WZ InAs by DFT-PBE => lattice parameter a 4.367 Å, length of lattice vector c 7.174 Å, ρ 5.317 g/cm³, average nearest-neighbour interatomic distance 2.678 Å; vs observed: a = 4.274 Å (wurtzite); InAs (F-43m): density = 5.67 g/cm³
Ba2SrTi3O9 (P4/mmm, #123) by DFT-PBEsol => lattice parameter a 3.956 Å, length of lattice vector c 11.86 Å, ρ 5.814 g/cm³, average nearest-neighbour interatomic distance 2.130 Å
Al2AsSb (R3m), -3% uniaxial strain along [0001] by DFT-PBEsol => lattice parameter a 4.218 Å, length of lattice vector c 19.95 Å, ρ 4.061 g/cm³, average nearest-neighbour interatomic distance 2.500 Å, shortest As–neighbor distance in the first coordination shell 2.435 Å, largest As–ligand distance in the first coordination shell 2.525 Å
Ba2TiSnO6 (P4mm, #99), +1.5% [110] uniaxial strain by DFT-PBEsol => lattice parameter a 5.749 Å, length of lattice vector c 4.116 Å, ρ 6.558 g/cm³, average nearest-neighbour interatomic distance 2.137 Å, shortest O–neighbor distance in the first coordination shell 1.819 Å, largest O–ligand distance in the first coordination shell 2.107 Å
BaPbNb2O6 (P4mm, #99), +2% biaxial strain parallel to (001) by DFT-PBEsol => lattice parameter a 5.868 Å, length of lattice vector c 4.016 Å, ρ 7.521 g/cm³, average nearest-neighbour interatomic distance 2.179 Å, shortest Nb–neighbor distance in the first coordination shell 1.997 Å, largest Nb–ligand distance in the first coordination shell 2.075 Å
HfV4C3 (P6_3/mmc, #194), -1% [0001] uniaxial strain by DFT-r2SCAN => lattice parameter a 2.949 Å, length of lattice vector c 23.62 Å, ρ 7.811 g/cm³, average nearest-neighbour interatomic distance 2.151 Å, shortest C–neighbor distance in the first coordination shell 2.000 Å, largest C–ligand distance in the first coordination shell 2.095 Å
Ge4S7Se (R3m, #160) by DFT-PBE => lattice parameter a 7.081 Å, length of lattice vector c 17.11 Å, ρ 3.981 g/cm³, average nearest-neighbour interatomic distance 2.447 Å
Heusler TiCo2Sn (Fm-3m) by DFT-PBE => lattice parameter a 6.087 Å, ρ 8.376 g/cm³, average nearest-neighbour interatomic distance 2.636 Å, shortest Ti–neighbor distance in the first coordination shell 2.636 Å, largest Ti–ligand distance in the first coordination shell 2.636 Å; vs observed: a = 6.073 Å (298 K), density = 8.49 g/cm³ (AlCu2Mn type, X-ray density)
Hg3NiF8 (Cmcm, #63) by PBE+U => lattice parameter a 7.225 Å, cell length b 14.42 Å, length of lattice vector c 7.257 Å
InAlP2 (P-4m2, #115), -1% [110] uniaxial strain by DFT-PBE => lattice parameter a 4.030 Å, length of lattice vector c 5.747 Å, ρ 3.626 g/cm³, average nearest-neighbour interatomic distance 2.440 Å, shortest P–neighbor distance in the first coordination shell 2.402 Å, largest P–ligand distance in the first coordination shell 2.551 Å
Na2InCrO4 (C2/m, #12), +1.5% biaxial strain parallel to (001) by DFT-PBE => lattice parameter a 11.18 Å, cell length b 3.199 Å, length of lattice vector c 5.450 Å, ρ 4.785 g/cm³, average nearest-neighbour interatomic distance 2.159 Å, shortest Cr–neighbor distance in the first coordination shell 2.059 Å
Sc6Co7Tl16 (I4/mmm, #139) by DFT-PBE => lattice parameter a 9.538 Å, length of lattice vector c 13.36 Å
zinc-blende CdS, at 1 gigapascals by DFT-PBEsol => lattice parameter a 5.803 Å, ρ 4.911 g/cm³, average nearest-neighbour interatomic distance 2.513 Å, shortest S–neighbor distance in the first coordination shell 2.513 Å, largest S–ligand distance in the first coordination shell 2.513 Å, volume strain ε_V -1.617 %; vs observed: CdS (F-43m) at ambient pressure: a = 5.818 Å; CdS (cubic, F-43m) at ambient pressure: density = 4.82 g/cm³
InGaP2 (P3m1, #156), +1.5% biaxial strain parallel to (0001) by DFT-PBE => lattice parameter a 4.102 Å, length of lattice vector c 13.28 Å, ρ 4.231 g/cm³, average nearest-neighbour interatomic distance 2.463 Å, shortest In–neighbor distance in the first coordination shell 2.542 Å, largest In–ligand distance in the first coordination shell 2.585 Å
SrErMn4O7 (Cmc2_1, #36) by PBE+U => lattice parameter a 6.326 Å, cell length b 11.45 Å, length of lattice vector c 10.69 Å
Zn4Se2STe (Pm, #6), +1.5% biaxial strain parallel to (010) by DFT-PBEsol => lattice parameter a 7.042 Å, cell length b 3.973 Å, length of lattice vector c 7.047 Å, ρ 5.170 g/cm³, average nearest-neighbour interatomic distance 2.425 Å, shortest S–neighbor distance in the first coordination shell 2.347 Å
SrBiNO2 (I4/mcm, #140) by DFT-PBEsol => lattice parameter a 5.911 Å, length of lattice vector c 8.454 Å, ρ 7.705 g/cm³, average nearest-neighbour interatomic distance 2.232 Å, shortest N–neighbor distance in the first coordination shell 2.114 Å, largest N–ligand distance in the first coordination shell 2.114 Å
rhodochrosite (MnCO3) (R-3c), +1% uniaxial strain along [11-20] by DFT-PBEsol => lattice parameter a 4.746 Å, length of lattice vector c 15.34 Å, ρ 3.803 g/cm³, average nearest-neighbour interatomic distance 1.467 Å, shortest Mn–neighbor distance in the first coordination shell 2.161 Å, largest Mn–ligand distance in the first coordination shell 2.179 Å; vs observed: unstrained MnCO3 (rhodochrosite, R-3c): a = 4.769, c = 15.654 Å (natural crystal, about 91 mol% MnCO3 with Fe, Mg, Ca), density = 3.7 g/cm³ (at STP)
Bi2Te3, freestanding sheet by DFT-r2SCAN => lattice parameter a 4.405 Å, average nearest-neighbour interatomic distance 3.106 Å, height difference Δz between the highest and lowest atoms 7.538 Å
Sn4GeS3Te2 (R3m, #160) by DFT-PBE => lattice parameter a 4.226 Å, length of lattice vector c 52.68 Å, ρ 5.495 g/cm³, average nearest-neighbour interatomic distance 2.897 Å
Co (Fm-3m, #225), +1% [111] uniaxial strain by DFT-PBE => lattice parameter a 3.530 Å, ρ 8.903 g/cm³, average nearest-neighbour interatomic distance 2.486 Å, shortest Co–neighbor distance in the first coordination shell 2.486 Å, largest Co–ligand distance in the first coordination shell 2.506 Å, average strain perpendicular to the loading direction -0.211 %; vs observed: unstrained Co (Fm-3m): a = 3.54 Å; unstrained Co (fcc, Fm-3m): density = 8.8 g/cm³ (298 K)
La2FeAlO6 (P4/mmm, #123), at 8 gigapascals by DFT-PBEsol => lattice parameter a 3.734 Å, length of lattice vector c 7.513 Å, ρ 7.239 g/cm³, average nearest-neighbour interatomic distance 2.018 Å, shortest Al–neighbor distance in the first coordination shell 1.854 Å, largest Al–ligand distance in the first coordination shell 1.867 Å
Ag2TaNbO6 (R3, #146), +2% biaxial strain parallel to (0001) by DFT-PBE => lattice parameter a 5.681 Å, length of lattice vector c 13.72 Å, ρ 7.605 g/cm³, average nearest-neighbour interatomic distance 2.048 Å, shortest Nb–neighbor distance in the first coordination shell 1.921 Å, largest Nb–ligand distance in the first coordination shell 2.132 Å
MgFeAs (Pnma) by DFT-PBE => lattice parameter a 13.22 Å, cell length b 3.944 Å, length of lattice vector c 7.084 Å